1. S2SbSc (C2/c): DFT-r2SCAN computed band gap 0.00 eV
2. SnGe2 (I41/amd): DFT-HSE06 computed band gap 0.00 eV
3. BiPd4Pt4(100) slab (I4/mmm), d_slab = 8.5 Å: DFT-HSE06 computed band gap 0.00 eV
4. La3NiPt2Sn2Zn(010) slab (Amm2), d_slab = 19.4 Å: HSEsol computed band gap 0.00 eV
5. S5Sc5Se(010) slab (P-1), d_slab = 16.4 Å: HSE12s computed band gap 0.00 eV
6. HgGa4P4Se (R3m): optB88-vdW computed band gap 0.82 eV
7. CuIO6Sr (P312): PBEsol+DMFT computed band gap 2.36 eV
8. NbRb6Se6TaTe2 (Cm): rVV10 computed band gap 1.67 eV
9. ordered AlP0.4Sb0.6(100) slab (Imm2), d_slab = 4.2 Å: DFT-HSE06 computed band gap 2.33 eV
10. AgBaMg(100) slab (P4/nmm), d_slab = 9.4 Å: DFT-r2SCAN computed band gap 0.00 eV
11. HRbS(010) slab (P2_1/m), d_slab = 15.1 Å: HSE12s computed band gap 3.94 eV
12. MoPd2Pt12V (I4/mmm): DFT-HSE06 computed band gap 0.00 eV
13. NbSn2PtS8 (P2/m), sheet, 1 layer: HSE06+D3(BJ) computed band gap 0.00 eV
14. AsPdRh(10-10) slab (P-62m), d_slab = 22.3 Å: DFT-HSE06 computed band gap 0.00 eV
15. Fe5ScTa4(110) slab (P4/mmm), d_slab = 6.4 Å: DFT-r2SCAN computed band gap 0.00 eV
16. PtU(001) slab (Cmcm), d_slab = 6.0 Å: DFT-PBEsol computed band gap 0.00 eV; vs experimental value: bulk PtU (phase not stated): band gap = 0 eV (a metal, no gap)
17. wurtzite BP(10-10) slab, d_slab = 16.5 Å: DFT-PBEsol computed band gap 0.35 eV; vs experimental value: bulk BP (zincblende, F-43m): band gap = 2.1 eV (300 K)
18. CHf2N(100) slab (P4/nmm), d_slab = 8.0 Å: DFT-PBEsol computed band gap 0.00 eV
19. HfZrBi (Pnma): TASK computed band gap 0.00 eV
20. V3B2 (P4/mbm): DFT-HSE06 computed band gap 0.00 eV; vs experimental value: band gap = 0 eV (metallic, no gap)
21. Hf6P2Pt (P-62m): DFT-HSE06 computed band gap 0.00 eV
22. La2O6SnSr(001) slab (P2_1/c), d_slab = 6.0 Å: DFT-r2SCAN computed band gap 2.87 eV
23. IrLa3Ni2Sn3(10-10) slab (P-62m), d_slab = 12.8 Å: DFT-HSE06 computed band gap 0.00 eV
24. Au2Ba3In7 (R-3m): DFT-HSE06 computed band gap 0.00 eV
25. Sc4Ir3 (R-3m): DFT-HSE06 computed band gap 0.00 eV
26. AlRu3Ta4(110) slab (P4/mmm), d_slab = 10.6 Å: DFT-HSE06 computed band gap 0.00 eV
27. Cu2MgSe4Si (I-42m): DFT-HSE06 computed band gap 2.02 eV
28. Cs2UO4 (I4/mmm): DFT-HSE06 computed band gap 3.76 eV
29. CrO4Pd(100) slab (I4_1md), d_slab = 9.5 Å: HISS (remark: doubtful) computed band gap 1.85 eV
30. GeH12SiSr2 (R-3m): TASK computed band gap 2.65 eV
31. CrTa2V (P4/mmm): HISS computed band gap 0.00 eV
32. ordered Zr0.5Ti0.5O2 (P-42_1m): DFT-HSE06 computed band gap 3.93 eV; vs experimental value: Zr0.5Ti0.5O2 (alloy, Pbcn): band gap = 3.65 eV (diffuse reflectance at room temperature)